Formula; Symmetry; Functional; Volume [Å³ per atom]; observed
TiW3; Cmmm; GGA-PBEsol; 16; -
Bi2Te2S; R-3m; PET-OMat-S+D3(BJ) (machine-learned potential); 31; volume = 32.29 Å³/atom (diffraction)
1T-tin diselenide; -; CHGNet 0.3.0+D3(BJ) (machine-learned potential); 25; volume = 25.73 Å³/atom (diffraction)
cubic aluminum fluoride; -; GGA-PBE; 12; AlF3 (R-3c): volume = 10.90 Å³/atom (diffraction)
Nb5Sb4; I4/m; GGA-PBE; 22; volume = 21.02 Å³/atom (diffraction)
Fe3CoPdNi; Amm2; PET-OMat-S (machine-learned potential); 12; -
Cs2MgCdBr6; P-3m1; r²SCAN; 34; -
Ag; Fm-3m; GGA-PBE; 18; volume = 17.06 Å³/atom (diffraction)